Simulation summary

We ran PBEsol on Ir3O8W (space group Immm) and found that its volume is 10.8 Å³ per atom. When a neutral indium-on-tin antisite (InSn) in AgInSn (space group P2/m) (24-atom host supercell) is calculated with HLE17, the density of states within about 0.4 eV of the Fermi level is 0.392 states/eV per atom. We ran HSE06 on Ag3Cu3P2S8 (space group P1) and found that its computed widest gap near the Fermi level is 2.392 eV and its computed gap between filled and empty levels is 2.392 eV. Measurements on Ag1.5Cu1.5PS4 (alloy, Pmn21) find a band gap of 2.37 eV (diffuse reflectance). When In2O5V (space group Cmcm) is calculated with PBEsol, the lowest optical phonon at the zone centre (negative if imaginary) is -101.9 cm⁻¹. When the (11-20) surface of AlLa2O6Ru (space group R-3) (film 11.1 angstroms in thickness) is calculated with r²SCAN, the largest spin moment on one atom is 0.663 μB. We ran r²SCAN on a neutral gallium-on-boron antisite (GaB) in BGaLaNi3 (space group P-31m) (36-atom host supercell) and found that its density of states within about 0.4 eV of the Fermi level is 0.598 states/eV per atom. We ran LAK on BrCl5HgInTl (space group P1) (remark: doubtful: it includes the strain energy of another functional's geometry) and found that its energy of formation is -1.20 eV per atom. We ran HSE06+D3 on a sheet of SnGeS2Se2 (space group Cm) (2 layers) and found that its cleavage energy is 0.24 J/m². We ran HSEsol on a neutral bismuth vacancy (VBi) in Ba5BiSn2 (space group I4/mcm) (32-atom host supercell) and found that its density of states within about 0.4 eV of the Fermi level is 0.463 states/eV per atom. We ran HLE16 on rocksalt NY and found that its mean electron mass is 0.28 electron masses. We ran r²SCAN on PdSnS (space group Pca21) and found that its computed smallest direct gap is 0.414 eV. When Mg substituting for Ti in half-Heusler TiPtGe (space group F-43m) (1 in 8) is calculated with LDA, the computed widest gap near the Fermi level is 0.643 eV and the computed gap between filled and empty levels is 0.000 eV. When Pd substituting for Rh in NbRhNi2 (space group Pmmn) (1 in 8) is calculated with mBEEF (remark: doubtful: it includes the strain energy of another functional's geometry), the substitution energy is 0.35 eV. We ran PBEsol on Ge5Mn12 (space group R32) (remark: doubtful) and found that its density of states within about 0.4 eV of the Fermi level is 0.994 states/eV per atom, its spin polarisation near the Fermi level is 2.91 % and its largest spin moment on one atom is 1.894 μB. We ran optB88-vdW on O4RuW (space group Cmmm) and found that its density of states within about 0.4 eV of the Fermi level is 0.482 states/eV per atom. We ran HSE06 on N8Sc5Y3 (space group Cm) and found that its computed widest gap near the Fermi level is 0.945 eV and its computed gap between filled and empty levels is 0.945 eV. We ran r2SCAN+rVV10 on the (010) surface of CrMnO6Y2 (space group P21/c) (film 5.6 angstroms in thickness) (remark: not the ground state) and found that its ionization potential is 4.62 eV. When the (11-20) surface of CaSi4Sr (space group P-3m1) (film 7.8 angstroms in thickness) is calculated with PBEsol, the surface energy is 0.80 J/m². We ran r²SCAN on a neutral Pt-on-Rh antisite in RhPt5In2 (space group Pbam) (32-atom cell) and found that its density of states within about 0.4 eV of the Fermi level is 0.719 states/eV per atom. We ran PET-OMAD-S (machine-learned potential) on C3LuN6Sc (space group R3) and found that its bulk modulus is 85 GPa. We ran Stillinger-Weber (force field) on CdHg3Se3S (space group R3m) and found that its shear modulus (Hill average) is 23.00 GPa, its Young's modulus (Hill average) is 60.60 GPa, its highest zone-centre vibration of the computed cell is 335.0 cm⁻¹, its energy of mixing from CdHg3Se4 and CdHg3S4 in the P-43m structure is 2.783 meV/atom, its Poisson's ratio (Hill average) is 0.317 and its longitudinal speed of sound in a polycrystal is 3.388 km/s. We ran HSE12s on the (11-20) surface of Ag2Au3In (space group P-6m2) (film 7.4 angstroms in thickness) (remark: doubtful: it includes the strain energy of another functional's geometry) and found that its surface energy is 0.70 J/m². When a neutral platinum vacancy (VPt) in La3NiPt2Zn3 (space group P-62m) (27-atom host supercell) is calculated with r²SCAN, the density of states within about 0.4 eV of the Fermi level is 0.672 states/eV per atom. We ran MACE-MPA-0 (machine-learned potential) on the (11-20) surface of Fe2MnNi (space group P3m1) (film 6.1 angstroms in thickness) and found that its surface energy is 2.46 J/m².